Simulation summary

Calculations on WMoSe4 (space group P-3m1) (+4.5% biaxial strain in the (0001) plane) with PBE0@PBE yield a computed direct gap E$_g$,dir of 2.165 eV. When unstrained WMoSe4 (alloy, P63/mmc) is measured, the smallest direct gap is 1.56 eV (optical absorption at room temperature). With GW (G0W0@PBE), we obtain for lanthanum scandate (space group P3m1, No. 156) a computed direct gap E$_g$,dir of 5.572 eV. Experimentally, LaScO3 (Pnma) has a band gap of 6.0 eV (onset of optical conductivity). Calculations on lithium indium selenide (space group P3m1, No. 156) with hybrid DFT (HSE06) yield a computed direct gap E$_g$,dir of 0.909 eV. Experimentally, LiInSe2 (orthorhombic, Pna21) has a band gap of 2.86 eV (direct). With GW (G0W0@PBE), we obtain for B1 magnesium oxide a computed direct gap E$_g$,dir of 7.346 eV. As measured, it has a band gap of 7.8 eV (direct). With PBE0@PBE, we obtain for Na2AlInSi4O12 (space group C2) (+1.2% biaxial strain in the (001) plane) a computed direct gap E$_g$,dir of 6.788 eV. Calculations on ZrSnSe4 (space group I-4) (+1.5% biaxial strain in the (110) plane) with HSE06@PBE yield a computed direct gap E$_g$,dir of 1.838 eV. With DFT (r2SCAN), we obtain for sinoite (disilicon dinitride oxide) (under uniaxial strain of +1.2% in the [010] direction) a computed direct gap E$_g$,dir of 5.408 eV. Calculations on cubic PZO (space group Pm$\bar{3}$m, No. 221) with DFT (LDA) yield a computed direct gap E$_g$,dir of 2.209 eV.